First-principles data

Crystal & Space group & Case & Theory & Remark & Result & observed \\
\hline
SOI$_2$ & P2$_1$/m & fixed SOBr$_2$ cell & PBEsol+D3 & doubtful & harmonic mean of the directional hole effective masses 0.727 m0 & - \\
MnNi2P & P4/mmm & - & PET-OMat-S (machine-learned potential) & - & bulk modulus 161 GPa & - \\
In$_2$BiSe & R$\bar{3}$m & fixed In$_2$BiTe cell & r2SCAN & - & c$_{13}$ 24.82 GPa; c$_{33}$ 47.38 GPa; c$_{44}$ 15.30 GPa; ν$_H$ 0.349; longitudinal wave speed c$_L$ in a polycrystal 2.583 km s⁻¹; polycrystalline transverse sound velocity 1.244 km s⁻¹ & - \\
Cr$_3$B$_4$ & Immm & [001] axis strained uniaxially by -2.4% & r2SCAN & - & a-axis lattice constant 2.920 Å; length of lattice vector b 2.941 Å; unit-cell parameter c 12.67 Å; mass density 6.080 g/cm3; mean nearest-neighbour distance 1.901 Å; minimum distance from Cr to its nearest neighbors 2.102 Å & Cr3B4 (Immm): a = 2.949, b = 2.992 Å (powder, X-ray diffraction, on the paper's own axes); unstrained Cr3B4 (orthorhombic, Immm): density = 5.76 g/cm³ \\